DFT results

When the neutral K vacancy in K$_2$ZnTe$_2$ (C2/c, No. 15) (30-atom cell, from the pure elements) is calculated with HSE06 (remark: doubtful: it includes the strain energy of another functional's geometry), the formation energy is 3.25 eV.

We ran GFN1-xTB (tight binding) on a neutral H interstitial in Ti2WMoS8 (Imm2) (24-atom cell) (remark: doubtful: the average over energy may be far from the value at the Fermi level itself, and can even change the other way) and found that its density of states within about 0.4 eV of the Fermi level is 0.477 states/eV per atom.

We ran MS-B86bl on the (11-20) surface of NbW4Mo (P3m1) (6.7 Å film) (remark: doubtful) and found that its density of states within about 0.2 eV of the Fermi level is 0.859 states/eV per atom.

When P substituting for S (site 5 of 8) in Sn3Pt2S8Se2 (P3m1) (1 in 24) is calculated with r2SCAN+D3(BJ), the lattice constant a is 3.656 Å, the lattice constant c is 28.04 Å, the mean distance from the doped site to its 3 nearest neighbours is 2.352 Å and the change in volume per atom is -0.903 %.

We ran r2SCAN on In$_3$Se$_4$ (Fd$\bar{3}$m, No. 227) and found that its density is 5.651 g/cm³, its mean distance to the nearest neighbour is 2.711 Å, its lattice constant a is 11.58 Å and its mean distance from Se to its 4 nearest neighbours is 2.770 Å.

When a (1 1 0) slab of CaYCu$_2$Ga$_4$ (Amm2, No. 38) (8.9 Å film) is calculated with HSE06, the work function is 3.25 eV.

When WRu$_4$ (I4/m, No. 87) is calculated with PBEsol, the density of states within about 0.4 eV of the Fermi level is 0.993 states/eV per atom.

When a (10$\bar{1}$0) slab of CaMg$_6$Y$_2$ (P6/mmm, No. 191) (15.6 Å film) is calculated with HSE06, the work function is 3.77 eV.

When substitutional Te on the Se site (site 3 of 4) in a sheet of PtSSe (1 in 12) is calculated with PBEsol, the substitution energy is 0.22 eV.

We ran r2SCAN on substitutional Zr on the Hf site (site 3 of 4) in Hf$_4$Cr$_3$C$_2$N$_5$ (R3m, No. 160) (25% Zr) and found that its density of states within about 0.4 eV of the Fermi level is 0.324 states/eV per atom, its spin polarisation near the Fermi level is 13.46 %, its net spin moment of the cell is 6.487 μB and its largest spin moment on one atom is 2.431 μB.

We ran HSE06 on a neutral Ag vacancy in a sheet of Ag2HfCl6 (36-atom cell) and found that its calculated widest gap near the Fermi level is 3.931 eV, its calculated gap between filled and empty levels is 0.144 eV, its net spin moment of the cell is 1 μB and its largest spin moment on one atom is 0.124 μB.

We ran LDA on a neutral Si vacancy (next to 4 Si) in SnSi3 (P-4m2) (32-atom cell, Si-rich) (remark: doubtful) and found that its formation energy is 3.37 eV.

When substitutional Sb on the Ti site in LiNbO3-type MgTiO$_3$ (R3c, No. 161) (1 in 8) is calculated with r2SCAN, the lattice constant a is 5.094 Å, the lattice constant c is 13.79 Å, the mean distance from the doped site to its 3 nearest neighbours is 2.000 Å and the change in volume per atom is 1.460 %.

We ran vdW-DF3-opt2 on P substituting for S (next to 6 Y) in SrY2S3 (P-3m1) (1 in 12) and found that its density of states within about 0.4 eV of the Fermi level is 0.303 states/eV per atom.

We ran B3LYP on a neutral Cu interstitial in GaAl4Sb5 (I-4) (30-atom cell) and found that its calculated widest gap near the Fermi level is 0.953 eV and its calculated gap between filled and empty levels is 0.000 eV. In experiments on Al0.8Ga0.2Sb (alloy, F-43m), the band gap is 1.49 eV (300 K, cast ingot, p-type 8.6e17 to 2.8e18 cm-3, optical).

We ran PBEsol on Ag$_2$GeTe$_3$ (Imm2, No. 44) and found that its formation energy is -0.02 eV/atom.

When a (10$\bar{1}$0)-oriented slab of SrAl (about 12 Å thick, with Zn for the outermost Al) is calculated with HSE06, the work function is 2.66 eV.

When Fe substituting for Ir in Sr2CaIr (Pnma) (1 in 8) is calculated with PBEsol (remark: doubtful: the cell isn't fully relaxed), the density of states within about 0.4 eV of the Fermi level is 0.665 states/eV per atom, the spin polarisation near the Fermi level is -16.55 %, the net spin moment of the cell is 1.296 μB and the largest spin moment on one atom is 2.523 μB.

We ran PET-MAD-S 1.6 (machine-learned potential) on a (1 1 0) slab of NbRh (Pmma, No. 51) (5.1 Å film) and found that its surface energy is 2.69 J/m2.

We ran PBEsol on a (0001) slab of Bi$_2$S$_3$ (R$\bar{3}$c, No. 167) (12.4 Å film) and found that its ionization energy is 4.77 eV.

We ran HSEsol on scheelite-type PrAsO$_4$ and found that its largest spin moment on one atom is 1.909 μB.

We ran HSE06 on a (1 1 0) slab of LiCl (P4$_2$/mnm, No. 136) (11.6 Å film) and found that its calculated band gap is 5.04 eV. When bulk LiCl (Fm-3m) is measured, the optical gap is 8.6 eV (lowest absorption peak).

When substitutional W on the Sn site in Sr$_2$SnO$_4$ (P4$_2$/ncm, No. 138) (1 in 4) is calculated with PBEsol (remark: doubtful: the moment doesn't fit the electron count, so bands are partly filled on this k-mesh), the net spin moment of the cell is 1.875 μB and the largest spin moment on one atom is 0.864 μB.

We ran PBEsol on a (10$\bar{1}$0) slab of PdAu$_3$ (P6$_3$/mmc, No. 194) (9.8 Å film) and found that its calculated band gap is 0.00 eV.